Q: What does PBEsol give for monoclinic VMo2S4 (C2/m) (uniaxially strained by +2.4% along [001])?
A: The atomic volume is 15.5 A^3/atom.
In experiments on unstrained VMo2S4 (C2/m), the volume is 16.03 Å³/atom (diffraction).